According to PBE, GaAlO3 (space group R3c) has a m_e* of 0.35 m₀.
According to PBE+D3, SnSi5C6 (space group P3m1) (ε_biax = -1.6% in the (0001) plane) has a m_e* of 0.48 m₀.
At the PW91 level, ZnSnO3 (space group R3c) (-3.6% biaxial strain in the (0001) plane, other dimensions held) shows a m_e* of 0.22 m₀.
At the WC level, a sheet of WMoO6 (+2% uniaxial strain in its plane, at right angles to a shortest lattice vector) shows a m_e* of 0.68 m₀.
According to PBEsol, BiScO3 (space group Pnma) (-1.5% uniaxial strain along [100]) has a m_e* of 0.57 m₀.
At the MS2 level, SiO2 (space group Fd-3m) (at 4.5 GPa) shows a m_e* of 0.60 m₀. In experiments on SiO2 (amorphous), the electron mass is 0.5 m_e (film, tunnelling effective mass, thermally grown thin oxide, Fowler-Nordheim tunnelling).
At the PBE level, Sr2LaRuO6 (space group R-3) (ε_biax = -1.5% in the (11-20) plane) (remark: doubtful) shows a m_e* of 0.82 m₀.
According to PBE+D3(BJ), ordered W0.75Mo0.25S2 (space group Imm2) (under uniaxial strain of +1% in the [100] direction) (remark: doubtful) has a m_e* of 0.57 m₀.
According to PBE, ordered Ga0.625Al0.375N (space group P3m1) has a m_e* of 0.22 m₀.
According to TPSS, ordered Sr0.5Ca0.5Ti0.5Zr0.5O3 (space group F-43m) has a m_e* of 0.61 m₀.
According to AM05, RbTlSnF6 (space group P3m1) (fixed CsTlSnF6 cell) has a m_e* of 1.92 m₀.
According to r2SCAN, a 2D sheet of copper tungsten sulfide has a m_e* of 1.32 m₀.
According to PBE, Lu2Ge2O5 (space group P-3m1) has a m_e* of 0.36 m₀.
According to LDA, InGaAl2P4 (space group R3m) (remark: doubtful) has a m_e* of 0.36 m₀.
At the PBEsol level, Hf2TiSnO8 (space group Immm) (+1.5% strain along the [010] axis, no transverse cell relaxation) shows a m_e* of 0.70 m₀.
At the PBEsol level, ordered Sn0.5Si0.5HfO4 (space group Cmm2) shows a m_e* of 0.46 m₀.
At the GLLB-SC level, a 2D sheet of SnPtS4 shows a m_e* of 0.54 m₀.
At the PBEsol level, Sr2MgWO6 (space group I4/m) (+1.6% uniaxial strain along [001], other dimensions held) shows a m_e* of 1.19 m₀.
At the PBE level, copper(I) selenide (space group Pn-3m) (P = 4.5 GPa) shows a m_e* of 0.28 m₀.
According to PBEsol, YAl2GaN4 (space group I4/mmm) has a m_e* of 0.22 m₀.
At the r2SCAN level, Sr2HfTiO6 (space group Amm2) (remark: doubtful) shows a m_e* of 2.87 m₀.
According to PBE+D3(BJ), In3GaSe3S (space group P3m1) (+0.75% biaxial strain in the (0001) plane) has a m_e* of 0.08 m₀.
At the PBE level, Zn2InGaO5 (space group P63/mmc) (ε_biax = +3% in the (0001) plane) shows a m_e* of 0.17 m₀. In the lab, unstrained Zn2InGaO5 (P63/mmc) shows an electron mass of 0.2 m_e (Seebeck coefficient against carrier density).
According to rev-vdW-DF2, In2PBr (space group P-6m2) (remark: doubtful) has a m_e* of 0.51 m₀.